First-principles data

With HSE, we obtain for RbSnCl3 in P21/m a formation energy from the elements of -1.5 eV/atom. Calculations on a v_Ca× center in CaFe₂SiP in I4mm (simulation box of 25 atoms) with r²SCAN (remark: doubtful) yield a spin polarization near the Fermi level of -12.27 % and a largest atomic spin magnetic moment of 2.159 Bohr magnetons. With GGA-PBEsol, we obtain for a v_O× center (site 6 of 9) in strontium lead titanium oxide SrPb₂Ti₃O₉ in Pm (30-atom supercell, referenced to the pure elements) a formation enthalpy of 5.0 eV. Calculations on LiAgIn₄Se₆I₂ in P1 with GGA-PBEsol yield a formation energy from the elements of -0.6 eV/atom. Calculations on a v_Si× center in calcium gold silicide CaAu₆Si₂ in P4/mmm (36-atom supercell, referenced to the pure elements) with PET-MAD-S 1.6 (machine-learned potential) yield a formation enthalpy of 1.3 eV. Calculations on a Co_Fe center in intermetallic LiNbFeSn in F-43m (substituted fraction x = 1/8) with r²SCAN (remark: doubtful) yield a net spin magnetization integrated over the cell of 0.121 Bohr magnetons and a largest atomic spin magnetic moment of 1.538 Bohr magnetons. With MS-B86bl, we obtain for an atomically thin sheet of silicon monosulfide in Cmc2₁ (4 ML) (remark: doubtful: the cells may differ in a second way, such as a distortion that only some of them made, so their differences needn't come from the stated change) a calculated lowest direct bandgap of 0.526 eV. Calculations on AuCuNi3Sn2 in Cm with HSE yield an average DOS within approximately ±0.2 eV of the Fermi level of 0.418 states/eV per atom. Calculations on Cl substituting for S (site 2 of 3) in Pb8S7Se in Cmmm (1 in 14) with HSE (remark: doubtful) yield a substitution energy of 0.0 eV. Calculations on an Al_Nb center in niobium sulfide Nb₃S₄ in P6₃/m (substituted fraction x = 1/12) with r²SCAN yield a substitution energy of 1.1 eV. Calculations on a Ru_W center in 2H-tungsten ditelluride in P6₃/mmc (doped with 25% ruthenium) with TASK (remark: doubtful: the moment doesn't fit the electron count, so bands are partly filled on this k-mesh) yield a net spin magnetization integrated over the cell of 1 Bohr magnetons and a largest atomic spin magnetic moment of 0.789 Bohr magnetons. With HSE12s, we obtain for a Ru_Ti center in GdFeO3-type YTiO₃ (substituted fraction x = 1/8) (remark: doubtful) a calculated width of the largest electronic gap close to EF of 1.383 eV. When undoped YTiO3 (Pnma) is measured, the band gap is 0.6 eV (single crystal, 4 K, absorption onset). With PBEsol+DMFT, we obtain for intermetallic Ir₃Co₅ in I4/mmm a maximum long-time d-shell magnetic moment in the paramagnetic phase of 0.818 Bohr magnetons and a largest equal-time local magnetic moment of any d shell of 1.657 Bohr magnetons. Calculations on intermetallic Sr₆Y₃CdAg₅ in C2/m (widely separated impurity pair) with GGA-PBEsol yield an average DOS within approximately ±0.4 eV of the Fermi level of 0.941 states/eV per atom and an energy of the pair relative to the two isolated defects of -0.015 eV. With HSEsol, we obtain for indium arsenide in P4₂/mnm a calculated VBM–CBM gap of 0.4 eV. Experimentally, InAs (zincblende, F-43m) has a band gap of 0.35 eV (300 K). Calculations on a Zn_Cd center in MgCdSeTe in R3m (doped with 12.5% zinc) with r²SCAN yield a calculated width of the largest electronic gap close to EF of 1.570 eV and a calculated ε(lowest unoccupied) − ε(highest occupied) of 1.570 eV. Calculations on a (100)-oriented K₅HBr₄ surface in I4/mmm (d_slab = 9.2 Å) with HSE yield an ionization energy of 5.1 eV. With r²SCAN, we obtain for a Ta_Hf center in AlB2-type hafnium diboride in P6/mmm (substituted fraction x = 1/8) a substitution energy of 1.1 eV. Calculations on an I_Se center in silver aluminum tin selenide AgAlSnSe₄ in I-4 (substituted fraction x = 1/20) with GGA-PBEsol yield a net spin magnetization integrated over the cell of 0.926 Bohr magnetons and a largest atomic spin magnetic moment of 0.154 Bohr magnetons. With HSE, we obtain for intermetallic Co₂PdNi in I-4m2 (remark: doubtful: the cells may be in different spin or electronic states, so their differences needn't come from the stated change) a net magnetic moment μ of 1.3 Bohr magnetons per atom. With HSE, we obtain for LuH₂O₂Cl in P2₁/m a lattice parameter along the a axis of 6.239 Å, a length of lattice vector b of 3.516 Å and a length of lattice vector c of 6.617 Å. As measured, LuH2O2Cl (P21/m) has a = 6.184, b = 3.513, c = 6.551 Å (single crystal, 140 K, single-crystal X-ray diffraction, on the paper's own axes). With HSE, we obtain for intermetallic TaPd₆Cu₅ in Cmmm a calculated VBM–CBM gap of 0.0 eV. With vdW-DF2, we obtain for a Zn_Ga center (next to 3 As and 1 Sb) in In₂GaAs₂Sb in P1 (substituted fraction x = 1/6) a substitution energy of 0.2 eV. Calculations on the (100) surface of Co2PtSi2 in P4/mbm (6.6 Å film) with DFT-LDA yield an electron work function of 5.0 eV.